{"formula": "Ag2Sc2SSe3", "sg": "C2", "xc": "PBEsol", "E_form [eV per atom]": -0.97}
{"formula": "Ti5CN4", "sg": "P-6m2", "xc": "HSE06", "remark": "doubtful: it includes the strain energy of another functional's geometry", "E_form [eV per atom]": -1.25}
{"formula": "cadmium lead oxide (CdPbO3)", "sg": "R-3", "xc": "SevenNet-0 (machine-learned potential)", "E_form [eV per atom]": -0.99}
{"formula": "SbAlO2S", "sg": "P4mm", "xc": "r2SCAN", "E_form [eV per atom]": -1.73}
{"formula": "Ta2AsP", "sg": "Cm", "xc": "r2SCAN", "E_form [eV per atom]": -0.83}
{"formula": "Cs3Br2I", "sg": "P-3m1", "xc": "rSCAN", "remark": "doubtful: it includes the strain energy of another functional's geometry", "E_form [eV per atom]": -2.00}
{"formula": "potassium silver antimonide (K3Ag3Sb2)", "sg": "R-3m", "xc": "rev-vdW-DF2", "E_form [eV per atom]": -0.34}
{"formula": "MgZn4SSe4", "sg": "R3m", "xc": "PET-OMAD-S (machine-learned potential)", "E_form [eV per atom]": -0.79}
{"formula": "strontium zinc arsenide (Sr2ZnAs2)", "sg": "P3m1", "xc": "LDA", "remark": "doubtful: it includes the strain energy of another functional's geometry", "E_form [eV per atom]": -0.84}
{"formula": "KSeAsS", "sg": "Cc", "xc": "MACE-MPA-0 (machine-learned potential)", "E_form [eV per atom]": -0.66}
{"formula": "Te4AsP3Se2", "sg": "Cm", "xc": "HSE06+D3(BJ)", "E_form [eV per atom]": 0.08}
{"formula": "intermetallic Ca2AgZn3", "sg": "R-3m", "xc": "PBEsol", "E_form [eV per atom]": -0.27}
{"formula": "intermetallic W3Ir5", "sg": "Amm2", "xc": "MS-PBEl", "E_form [eV per atom]": -0.34}
{"formula": "Ti2SbS", "sg": "R3m", "xc": "PBEsol", "E_form [eV per atom]": -1.02}
{"formula": "Cs2K2NaLi3Te4", "sg": "Fmm2", "xc": "PBEsol", "E_form [eV per atom]": -1.04}
{"formula": "Zn2SiO4", "sg": "I-42d", "xc": "r2SCAN", "E_form [eV per atom]": -2.25, "experiment": "Zn2SiO4 (R-3): formation enthalpy -1643 kJ/mol (298 K, Kubaschewski's thermochemical tables)"}
{"formula": "V5Si", "sg": "R-3m", "xc": "SevenNet-0 (machine-learned potential)", "E_form [eV per atom]": -0.14}
{"formula": "Hg3SbS4", "sg": "P-43m", "xc": "HSE06", "E_form [eV per atom]": 0.01}
{"formula": "lanthanum manganese bismuth oxide (LaMnBiO6)", "sg": "P312", "xc": "HSE06", "remark": "not the ground state", "E_form [eV per atom]": -1.88}
{"formula": "TlClBr2", "sg": "P1", "xc": "r2SCAN+D3(BJ)", "E_form [eV per atom]": -0.84}
{"formula": "Mg4Te3Se", "sg": "Amm2", "xc": "r2SCAN", "E_form [eV per atom]": -1.12}
{"formula": "InGa2N2Sb", "sg": "Cm", "xc": "r2SCAN+rVV10+SOC", "E_form [eV per atom]": -0.09}
{"formula": "hafnium platinum selenide (Hf3PtSe8)", "sg": "P-3m1", "xc": "MS-B86bl", "remark": "doubtful: it includes the strain energy of another functional's geometry", "E_form [eV per atom]": -1.06}
{"formula": "zirconium tantalum oxide (ZrTa3O6)", "sg": "R-3", "xc": "r2SCAN+D3(BJ)-ATM", "remark": "doubtful: it includes the strain energy of another functional's geometry", "E_form [eV per atom]": -2.87}
{"formula": "KNaLi2S2", "sg": "P4mm", "xc": "r2SCAN", "E_form [eV per atom]": -1.41}
{"formula": "C5Si3", "sg": "Pm", "xc": "LDA", "remark": "doubtful: it includes the strain energy of another functional's geometry", "E_form [eV per atom]": 0.13}
{"formula": "HfZr2S6", "sg": "C2/m", "xc": "PET-OMat-S+D3(BJ) (machine-learned potential)", "E_form [eV per atom]": -1.62}
{"formula": "ZnInAlSeTe3", "sg": "P1", "xc": "LDA", "E_form [eV per atom]": -0.44}
{"formula": "calcium palladium fluoride (CaPdF5)", "sg": "C2/c", "xc": "WC", "remark": "doubtful: it includes the strain energy of another functional's geometry", "E_form [eV per atom]": -2.37}
{"formula": "intermetallic Ni3Zn3Al", "sg": "R-3m", "xc": "rev-vdW-DF2", "E_form [eV per atom]": -0.29}
{"formula": "lutetium thallium tungsten oxide (Lu5TlWO12)", "sg": "P1", "xc": "LDA", "remark": "doubtful: it includes the strain energy of another functional's geometry", "E_form [eV per atom]": -3.30}
{"formula": "indium aluminum phosphide (In3Al4P7)", "sg": "R3m", "xc": "HSE06", "remark": "doubtful: it includes the strain energy of another functional's geometry", "E_form [eV per atom]": -0.53}